Benchmark for rock-salt YS (Fm-3m)

Density. Calculations give 4.8 g/cm³ with r2SCAN+D4, 4.76 g/cm³ with DFT (r2SCAN), 4.757 g/cm³ with DFT (PBE), 4.81 g/cm³ with r2SCAN+rVV10 and 4.941 g/cm³ with DFT (PBEsol). In the lab it is 4.95 g/cm³, 4.92 g/cm³ (cubic) and 4.83 g/cm³.

Melting point. Calculations give 2547 K with DFT (PBEsol). Experiment gives 2040 °C, or 2313 K and 2038 °C, or 2311 K.

Superconducting temperature. Calculations give 2.5 K with isotropic Eliashberg theory in PBEsol, 4.9 K with anisotropic Eliashberg theory in r2SCAN, 4.7 K with r2SCAN, by McMillan's formula, 4.4 K with DFT (r2SCAN), 4.4 K with isotropic Eliashberg theory in r2SCAN, 4.9 K with r2SCAN, by Allen and Dynes formula and 2.8 K with anisotropic Eliashberg theory in PBEsol. In the lab it is 2.8 K (single crystal, approximate value, low temperature specific heat) and 1.9 K (NaCl type).

C44. Calculations give 22.8 GPa with revTPSS, 13.87 GPa with SevenNet-l3i5 (machine-learned potential), 22.6 GPa with r2SCAN0, 19.6 GPa with vdW-DF2, 26.4 GPa with DFT (r2SCAN), 22.6 GPa with rev-vdW-DF2, 22.1 GPa with revPBE, 25.19 GPa with DFT (LDA), 25.6 GPa with HSE06+D3, 23.79 GPa with DFT (PBEsol), 21.5 GPa with BLYP, 20.6 GPa with PBE0, 22.98 GPa with vdW-DF3-opt1 and 22.7 GPa with DFT (PBE). Measurements give 30 GPa.

Longitudinal speed of sound. Calculations give 5.83 km/s with vdW-DF3-opt2, 5.763 km/s with hybrid DFT (HSE06), 5.88 km/s with DFT (r2SCAN), 5.21 km/s with PET-OMat-S (machine-learned potential), 5.45 km/s with vdW-DF2, 5.695 km/s with DFT (PBE), 5.62 km/s with BEEF-vdW, 5.48 km/s with BLYP, 5.958 km/s with DFT (LDA), 5.78 km/s with rev-vdW-DF2, 5.79 km/s with optB86b-vdW, 5.829 km/s with DFT (PBEsol), 5.82 km/s with LAK and 5.352 km/s with SevenNet-l3i5 (machine-learned potential). In the lab it is 5794 m/s, or 5.794 km/s (NaCl type, polycrystal).

Volume. Calculations give 22.65 Å³/atom with vdW-DF2, 20.81 Å³/atom with rev-vdW-DF2, 21 Å³/atom with rSCAN, 19.96 Å³/atom with HSE06+D3, 20.4 Å³/atom with WC, 20.83 Å³/atom with hybrid DFT (HSE06), 20.82 Å³/atom with PBE0, 20.72 Å³/atom with vdW-DF3-opt2, 20.52 Å³/atom with vdW-DF-cx, 21.11 Å³/atom with DFT (PBE), 20.59 Å³/atom with vdW-DF3-opt1, 20.32 Å³/atom with DFT (PBEsol), 21.09 Å³/atom with DFT (r2SCAN) and 20.78 Å³/atom with r2SCAN+D3. In the lab it is 20.65 Å³/atom (diffraction).

Band gap. Calculations give 0.00 eV with optB88-vdW, 0.00 eV with r2SCAN+rVV10, 0.00 eV with DFT (LDA), 0.00 eV with DFT (r2SCAN), 0.00 eV with HSEsol, 0.00 eV with DFT (PBE), 0.00 eV with PW91, 0.00 eV with rSCAN, 0.00 eV with r2SCAN+D4, 0.00 eV with SOGGA11, 0.00 eV with DFT (PBEsol), 0.00 eV with rev-vdW-DF2, 0.00 eV with hybrid DFT (HSE06) and 0.00 eV with GW (G₀W₀@PBE). Experiment gives 0 eV (a metal, no gap).

Bulk modulus. Calculations give 104.2 GPa with DFT (PBEsol), 102 GPa with PBE+D3, 99.9 GPa with rev-vdW-DF2, 92.8 GPa with BEEF-vdW, 102 GPa with r2SCANh, 94.9 GPa with r2SCAN, Reuss's bound at 300 K, 85.2 GPa with PET-OMat, Reuss's bound at 300 K, on a structure that the potential relaxed and DFT didn't, 94.6 GPa with DFT (PBE), 103 GPa with PBE0, 111.3 GPa with DFT (LDA), 98.8 GPa with PBEsol, Reuss's bound at 300 K, on the crystal relaxed again in that, 112 GPa with HSE06+D3, 87.5 GPa with RPBE and 101 GPa with hybrid DFT (HSE06). In the lab it is 93 GPa (powder, high-pressure energy-dispersive XRD), 96.95 GPa and 96.9 GPa (single crystal, sound velocity at 30 MHz).

C11. Calculations give 281.3 GPa with DFT (LDA), 244 GPa with hybrid DFT (HSE06), 261 GPa with vdW-DF-cx, 256 GPa with r2SCAN+D3, 254 GPa with r2SCAN+rVV10, 242.6 GPa with optB88-vdW, 250 GPa with revTPSS, 240 GPa with PBE0, 227 GPa with BEEF-vdW, 243 GPa with DFT (r2SCAN), 231.9 GPa with DFT (PBE), 225.3 GPa with PET-MAD-S 1.6 (machine-learned potential), 272 GPa with revPBE+D3 and 263.3 GPa with DFT (PBEsol). Experiment gives 250 GPa.

Young's modulus. Calculations give 112.2 GPa with PW91, 128 GPa with r2SCAN+D4, 121.6 GPa with vdW-DF3-opt1, 125 GPa with DFT (r2SCAN), 77.27 GPa with SevenNet-0 (machine-learned potential), 110 GPa with BEEF-vdW, 133.8 GPa with DFT (LDA), 131 GPa with HSEsol, 111 GPa with PBE0, 108.9 GPa with PET-MAD-S 1.6 (machine-learned potential), 115.6 GPa with hybrid DFT (HSE06), 124 GPa with DFT (PBEsol), 113.4 GPa with DFT (PBE) and 120 GPa with optB86b-vdW. Experiment gives 125.5 GPa (single crystal, isotropic average of ultrasonic single-crystal elastic constants).